DFT results

Within r²SCAN, BaRuI6 in P-1 is found to have a density of 4.77 g/cm^3, an energy above the lowest-energy combination of other phases of 37 meV/atom and an E$_{coh}$ of 2.81 eV per atom.
spinel nickel germanate was studied in r2SCAN+U, where its spin-spiral stabilization energy relative to the most stable collinear configuration equals 0.8 meV per magnetic atom, its spin-spiral period equals 10 Å, its deviation from collinearity of the nearest mutually rotated spins in the spin spiral equals 71 degrees and its spin-spiral twist rate q equals 344 ° per nm.
tetragonal AgCuAl$_{2}$Se$_{4}$ in I-42m, No. 121 was studied in HSE06, where its volume per atom equals 23.3 Å^3/atom.
orthorhombic TiCoB$_{4}$ in Pbam, No. 55 was studied in r²SCAN, where its bulk modulus B equals 265 GPa.
Within r²SCAN, monoclinic Ni$_{15}$S$_{32}$ in C2/m, No. 12 is found to have a magnetic moment per atom of 0.05 μB/atom.
Within r2SCAN+U, monoclinic ScCrF$_{5}$ in P2$_{1}$/m, No. 11 is found to have a volume per atom of 14.9 Å^3/atom.
tetragonal Zr$_{2}$Mn$_{5}$Sn$_{3}$ in P4mm, No. 99 was studied in r²SCAN, where its ΔH$_{f}$ equals -0.27 eV per atom.
orthorhombic Hf$_{3}$In$_{2}$Ga in Cmmm, No. 65 was studied in r²SCAN, where its volume per atom equals 20.3 Å^3/atom.
Within r²SCAN, triclinic PbBeF$_{6}$ in P-1, No. 2 is found to have a volume per atom of 13.1 Å^3/atom.
Within r2SCAN+U, tetragonal Sr$_{3}$MnO$_{5}$ in I4/mmm, No. 139 is found to have a largest atomic magnetic moment of 2.41 μ_B, a magnetisation μ$_{0M}$ of 0.00 T and an energy advantage of parallel spin alignment over the best alternative arrangement of -6 meV per magnetic atom.
Within r2SCAN+U, the (010) surface of La5Cr5O14 in C2/c is found to have a surface formation energy of 1.46 J m-2.
Within r²SCAN, tetragonal molybdenum monoboride is found to have a ΔH$_{f}$ of -0.53 eV per atom. Experiment gives MoB (I41/amd) a formation enthalpy of -104 kJ/mol, or -0.538 eV per atom (at 298 K).
orthorhombic B$_{5}$O$_{3}$N$_{3}$ in Pmmn, No. 59 was studied in r²SCAN, where its bulk modulus B equals 94 GPa.
monoclinic La$_{2}$Mg$_{3}$N$_{4}$ in P2$_{1}$/m, No. 11 (non-spin-polarized) was studied in r²SCAN, where its volume per atom equals 15.4 Å^3/atom.
hexagonal Hf$_{3}$Fe$_{3}$GaGe$_{2}$ in P-62m, No. 189 was studied in r²SCAN, where its magnetic moment per atom equals 0.00 μB/atom.
rhombohedral Li$_{2}$Zn$_{3}$P$_{2}$H$_{2}$ in R-3m, No. 166 was studied in r²SCAN, where its magnetic moment per atom equals 0.00 μB/atom.